First-principles data

DFT (PBEsol) gives AuCuIn4 (P4/mmm) (+1% biaxial strain in the (110) plane) a calculated band gap Eg of 0.00 eV. DFT (r2SCAN) predicts that HfMg2O4 (C2/m, no. 12) (-2.25% (100) biaxial strain, out-of-plane dimension fixed) has a strain energy of 14.80 meV/atom and an average in-plane normal stress (+ tensile, − compressive) of -8.614 GPa. hybrid DFT (HSE06) gives F5GaK2 (P4/mmm, no. 123) a mean atomic volume of 17.5 Å^3/atom. DFT (r2SCAN) predicts that Au9NiPt2 (C2/m, no. 12) has a lowest q = 0 optical phonon frequency ν_opt (minus sign if imaginary) of 37.12 cm^-1. hybrid DFT (HSE06) predicts that AsCaPd (P-6m2, no. 187) has a density of states within about 0.2 eV of the Fermi energy of 0.364 states/eV per atom and an average Fermi velocity of 7.908 10⁵ m/s. DFT (r2SCAN) gives Cd2Ru (I4/mcm, no. 140) (at the lattice parameters of RuSn2) a density of states within about 0.4 eV of the Fermi energy of 0.681 states/eV per atom, a highest Γ-point phonon frequency of the simulation cell of 252.4 cm^-1, a direction-averaged Drude plasma frequency of 4.680 eV, an intraband plasma frequency ωp (E ∥ ab) of 4.749 eV, a ħω_p,c of 4.538 eV and a (ρλ)_avg over directions of 11.17 10⁻¹⁶ Ω m². DFT (PBEsol) predicts that LiMg3O4Rb (Cm, no. 8) has an arithmetic mean of the Voigt and Reuss shear moduli of 45.95 GPa, a Hill-averaged Young's modulus of 115.5 GPa, a polycrystalline Poisson's ratio ν (Hill average) of 0.257, an isotropic aggregate VP of 6.479 km/s and an aggregate shear-wave velocity VS of 3.707 km/s. vdW-DF-cx predicts that BaN4Sn2Sr (I-4, no. 82) (-0.5% [110] uniaxial strain) has a mean atomic volume of 17.9 Å^3/atom. DFT (LDA) gives AgCo2NbNi2 (Imm2, no. 44) a density of states within about 0.4 eV of the Fermi energy of 1.061 states/eV per atom, a spin polarization near the Fermi level of -6.71 % and a highest spin magnetic moment among all atomic sites of 0.146 Bohr magnetons. DFT (PBEsol) predicts that CaIn4Sb2 (R-3m) (remark: doubtful: the cell is unstable against strain in DFT) has an elastic constant C11 of 42.35 GPa, an elastic constant C12 of 50.29 GPa, an elastic constant C13 of 27.07 GPa, an elastic constant C33 of 63.19 GPa and an elastic constant C44 of -23.65 GPa. r2SCAN+SOC predicts that BaCdInPd (R3m, no. 160) has a ΔHf of -0.53 eV atom⁻¹. DFT (PBEsol) gives Ba3P2Se8 (R-3m, no. 166) (remark: doubtful: the gap is so narrow that the bands may be inverted) a harmonic average of the effective mass of holes over crystal directions of 0.454 m_0. optB88-vdW gives CN2Nb2V (Amm2, no. 38) (at the lattice parameters of TaNb2CN2) a calculated band gap Eg of 0.00 eV. hybrid DFT (HSE06) gives AlBiCdTe (R3m, no. 160) a calculated band gap Eg of 0.58 eV. PET-OMat-S (machine-learned potential) predicts that Ga2HfRu4Sc5 (I4/mmm, no. 139) has a mean atomic volume of 17.4 Å^3/atom. DFT (LDA) predicts that C2NbSiTi2 (P-6m2, no. 187) has a ΔHf of -0.82 eV atom⁻¹. DFT (r2SCAN) predicts that Zn2SiO4 (I-42m) (remark: doubtful: two programs disagree under PBEsol) has a c-axis component of the lattice thermal conductivity tensor at 300 K of 23.53 W/m-K. DFT (PBEsol) gives Sc2ZrPd3 (P4/mmm) a ΔHf of -0.80 eV atom⁻¹. rVV10 predicts that 1T-PtSe2 has a mean atomic volume of 21.8 Å^3/atom. As measured, it has a volume of 20.18 Å³/atom (diffraction). PET-MAD-S 1.6+D3(BJ) (machine-learned potential) predicts that AlO6Sc2Y (R-3, no. 148) has an arithmetic mean of the Voigt and Reuss shear moduli of 85.96 GPa, a Hill-averaged Young's modulus of 219.0 GPa, an elastic constant C11 of 357.7 GPa, an elastic constant C12 of 134.4 GPa, an elastic constant C13 of 63.72 GPa and an elastic constant C33 of 254.1 GPa. hybrid DFT (HSE06) predicts that Co3Ga3Mn3NbTa2 (Imm2, no. 44) (remark: doubtful) has a calculated band gap Eg of 1.14 eV. DFT (r2SCAN) predicts that Ru2Ni2GeSi (P4mm) has a net spin moment of 0.54 μB per atom. DFT (r2SCAN) predicts that Sc3GaN4 (C2/m) has a mean bond length between the Ga site and its 6 nearest neighbours of 2.201 Å. DFT (LDA) gives NiAs-type AlAs (P63/mmc, no. 194) a mean atomic volume of 17.6 Å^3/atom. In the lab, AlAs (F-43m) shows a volume of 22.67 Å³/atom (diffraction). WC predicts that TiMn2Ga (Fm-3m) (remark: doubtful) has a calculated band gap Eg of 0.00 eV. r2SCAN+D3(BJ)-ATM predicts that Cd3HgSSe2Te (Cm, no. 8) has a calculated band gap Eg of 0.45 eV. hybrid DFT (HSE06) gives RhCu2Ga (P4/mmm) an elastic constant C13 of 118.1 GPa, an elastic constant C33 of 234.6 GPa, an elastic constant C44 of 92.80 GPa, a polycrystalline Poisson's ratio ν (Hill average) of 0.306, an isotropic aggregate VP of 5.239 km/s and an aggregate shear-wave velocity VS of 2.768 km/s. DFT (PBEsol) predicts that CoMoRu2 (P4/mmm, no. 123) has an intrinsic resistivity at 300 K of 12.5 μΩ-cm. DFT (PBEsol) predicts that B4NbZr (Pmma, no. 51) (superlattice period 2 + 2) has a ΔHf of -0.93 eV atom⁻¹. DFT (r2SCAN) predicts that Au4Ba2GaIn2Zn (C222, no. 21) has a ρ of 9.577 g/cm3, an avg. NN distance rNN of 2.893 Å, a b lattice parameter of 11.78 Å, an average distance from Zn to its 4 nearest neighbors of 2.766 Å and an average distance from Ga to its 4 nearest neighbors of 2.729 Å. DFT (r2SCAN) predicts that Ba2O6SbY (R-3, no. 148) has a bulk modulus K of 145 GPa. hybrid DFT (HSE06) gives BiK2O6Ta (Fm-3m, no. 225) a calculated minimum direct band gap of 2.378 eV.